{"compound": "CdSn₅O₆", "space_group": "Cm", "system": "uniaxial strain ε = -0.75% along [100]", "method": "HSE06+D3(BJ)", "theoretical min. direct gap [eV]": 1.914}
{"compound": "AuBiCl₄", "space_group": "C2/m", "method": "PBE+D3(BJ)", "ΔE_f [eV per atom]": -0.65}
{"compound": "WC-type NbN", "space_group": "P-6m2", "method": "rSCAN", "density of states N(E) averaged over approximately E_F ± 0.2 eV [states/eV per atom]": 0.087}
{"compound": "NiCu₂", "space_group": "I4/mmm", "method": "MEAM (force field)", "lowest ω_opt(Γ) (< 0 if imaginary) [cm⁻¹]": 140.8}
{"compound": "LuTe", "space_group": "P63/mmc", "method": "PET-OMat-S (machine-learned potential)", "total energy with respect to the NaCl-type structure [meV/atom]": -55.41}
{"compound": "shandite-type Ni₃Sn₂S₂", "space_group": "R3̄m", "method": "DFT-PBEsol", "lattice parameter along the a axis [angstrom]": 5.421, "lattice parameter c [angstrom]": 13.04, "volumetric mass density [g cm⁻³]": 7.172, "mean nearest-neighbour distance [angstrom]": 2.315, "shortest S–X distance (X in the first shell) [angstrom]": 2.164, "maximum distance from S to its first-shell neighbors [angstrom]": 2.164, "measured": "a = 5.471, c = 13.209 Å (powder neutron diffraction at room temperature), density = 6.97 g/cm³ (rhombohedral, calculated from X-ray cell)"}
{"compound": "SrHgPI", "space_group": "Pmm2", "method": "r2SCAN+D3(BJ)-ATM", "K_0 [GPa]": 26}
{"compound": "Ga₂AlN₃", "space_group": "Immm", "system": "uniaxial strain ε = -1% along [100]", "method": "DFT-PBEsol", "lattice parameter along the a axis [angstrom]": 2.918, "b lattice parameter [angstrom]": 4.187, "lattice parameter c [angstrom]": 8.836, "volumetric mass density [g cm⁻³]": 6.413, "mean nearest-neighbour distance [angstrom]": 2.056, "shortest N–X distance (X in the first shell) [angstrom]": 2.038}
{"compound": "ordered Ti₀.₂Zr₀.₈N", "space_group": "Immm", "method": "LDA (VWN)", "density of states N(E) averaged over approximately E_F ± 0.2 eV [states/eV per atom]": 0.360}
{"compound": "Co₂Cu₂Al", "space_group": "Imm2", "system": "uniaxial strain ε = -0.5% along [100]", "method": "WC", "density of states N(E) averaged over approximately E_F ± 0.2 eV [states/eV per atom]": 0.662, "near-E_F spin polarization [%]": -37.35, "max. atomic spin moment m_s [μ_B]": 1.499}
{"compound": "RuCo₂NiSi₄", "space_group": "R3̄m", "method": "MACE-MPA-0 (machine-learned potential)", "K_0 [GPa]": 236}
{"compound": "bcc elemental tantalum", "system": "(001) in-plane biaxial strain of +0.5%", "method": "RPBE", "atomic volume [Å³ per atom]": 18.7, "measured": "unstrained Ta (Im-3m): volume = 18.01 Å³/atom (diffraction)"}
{"compound": "ordered Ta₀.₅Nb₀.₅C", "space_group": "Imm2", "system": "keeping the TaMoC₂ lattice", "method": "DFT-PBEsol", "density of states N(E) averaged over approximately E_F ± 0.2 eV [states/eV per atom]": 0.739, "Fermi-surface average of v_F [10⁵ m/s]": 3.581}
{"compound": "VMn", "space_group": "Pm-3m", "system": "+3.6% shear strain between [001] and [110]", "method": "DFT-PBE", "Fermi-surface average of v_F [10⁵ m/s]": 4.900, "energy relative to the unstrained structure [meV/atom]": 4.772, "shear stress component [GPa]": 3.462}
{"compound": "rhombohedral barium titanium oxide", "space_group": "R3m", "method": "rigid-ion Morse (force field)", "remark": "doubtful", "v_L (polycrystal) [km/s]": 6.807, "S-wave velocity of the polycrystalline material [km/s]": 3.812, "Debye temperature Θ_D from the average sound velocity [K]": 539.7, "measured": "BaTiO3 (P4mm): longitudinal speed of sound = 5.47 km/s (ceramic, poled, along poling axis), transverse speed of sound = 3160 m/s, or 3.16 km/s (298 K, poled ceramic, constant D (piezoelectrically stiffened))"}
{"compound": "AuInSSe", "space_group": "I2₁2₁2₁", "method": "MACE-MPA-0 (machine-learned potential)", "ΔE_f [eV per atom]": -0.31}
{"compound": "ordered Ba₀.₅Sr₀.₅ZrO₃", "space_group": "Pm", "method": "DFT-PBE", "⟨d⟩ from the Zr site to its 6 NNs [angstrom]": 2.102}
{"compound": "In4BSb5", "space_group": "R3m", "method": "PET-OMat-S (machine-learned potential)", "remark": "without LO-TO splitting", "ω_max(Γ) [cm⁻¹]": 501}
{"compound": "VHfS₂Se₂", "system": "two-dimensional crystal, uniaxial Δa/a_0 = -1%, with a the shortest lattice vector", "method": "MACE-MPA-0 (machine-learned potential)", "energy relative to the unstrained structure [meV/atom]": 0.730, "σ_2D (uniaxial, tensile positive) [N/m]": -0.654}
{"compound": "GaAl₂B₂As₅", "space_group": "Imm2", "method": "DFT (r2SCAN)", "lattice parameter along the a axis [angstrom]": 3.724, "b lattice parameter [angstrom]": 3.732, "lattice parameter c [angstrom]": 27.24, "volumetric mass density [g cm⁻³]": 4.561, "mean nearest-neighbour distance [angstrom]": 2.288, "shortest As–X distance (X in the first shell) [angstrom]": 2.180}
{"compound": "Ti₃PtSi₄", "space_group": "Pm", "system": "uniaxial strain ε = -1.5% along [001]", "method": "DFT (r2SCAN)", "theoretical electronic band gap [eV]": 0.00}
{"compound": "elemental lead", "space_group": "Im3̄m", "method": "PBEsol+D3(BJ)", "density of states N(E) averaged over approximately E_F ± 0.2 eV [states/eV per atom]": 0.552, "Fermi-surface average of v_F [10⁵ m/s]": 14.08}
{"compound": "CdCl2-type nickel dichloride", "method": "MACE-MPA-0+D3(BJ) (machine-learned potential)", "lowest ω_opt(Γ) (< 0 if imaginary) [cm⁻¹]": 155.5}
{"compound": "beta-NaFeO2-type magnesium silicon nitride", "method": "WC", "remark": "doubtful: it includes the strain energy of another functional's geometry", "ΔE_f [eV per atom]": -1.30}
{"compound": "zinc-blende GaAs", "space_group": "F-43m", "method": "PBE0", "theoretical min. direct gap [eV]": 1.450, "measured": "band gap = 1.42 eV (298 K, direct)"}
{"compound": "zinc-blende CdSe", "space_group": "F-43m", "method": "DFT-PBEsol", "ν_H": 0.367, "v_L (polycrystal) [km/s]": 3.599, "S-wave velocity of the polycrystalline material [km/s]": 1.650, "Debye temperature Θ_D from the average sound velocity [K]": 181.8, "measured": "CdSe (P63mc): Poisson's ratio = 0.37, longitudinal speed of sound = 3.68 km/s (polycrystal, 295 K, ultrasonic pulse-echo), transverse speed of sound = 1.54 km/s (single crystal, 300 K, piezoelectrically active shear mode), Debye temperature = 180 K"}
{"compound": "Pt2S2SeTe", "space_group": "C2/m", "system": "+1% uniaxial strain along [010]", "method": "r2SCAN+D3(BJ)", "atomic volume [Å³ per atom]": 21.6}
{"compound": "YB6", "space_group": "Pm-3m", "method": "WC", "atomic volume [Å³ per atom]": 9.7}
{"compound": "orthorhombic palladium disulfide", "method": "MACE-MPA-0 (machine-learned potential)", "remark": "doubtful: it includes the strain energy of another functional's geometry", "ΔE_f [eV per atom]": -0.25, "measured": "formation enthalpy = -78 kJ/mol (give or take 0.044, at 298 K)"}
{"compound": "Ge3SiO8", "space_group": "C2", "system": "+1% biaxial strain in the (001) plane", "method": "GLLB-SC", "directional harmonic mean hole mass ⟨1/m_h*⟩⁻¹ [m_0]": 3.363}
{"compound": "ordered Hg₀.₅Cd₀.₅Te", "space_group": "F4̄3m", "method": "rev-vdW-DF2", "ΔE_f [eV per atom]": -0.34}
{"compound": "KNbO3", "space_group": "P4mm", "method": "GW (G0W0 from PBE)", "theoretical electronic band gap [eV]": 2.74}